DFT (PBE) predicts that CoB [Pnma, No. 62] has a V/N of 7.7 A^3/atom. Experiment gives it a volume of 7.86 Å³/atom (diffraction). LAK gives MoCo2 [Fd-3m] a magnetic moment per atom of 1.45 μB per atom. DFT (PBEsol) predicts that Cd$_2$SeTe [P3m1, No. 156] (under biaxial strain of -1.5% in the (0001) plane) (remark: doubtful: the gap is so narrow that the bands may be crossed or inverted) has a calculated bandgap energy of 0.05 eV. DFT (PBEsol) predicts that bcc Ta has a K$_0$ of 208 GPa. In experiments on Ta (Im-3m), the bulk modulus is 200 GPa (bcc).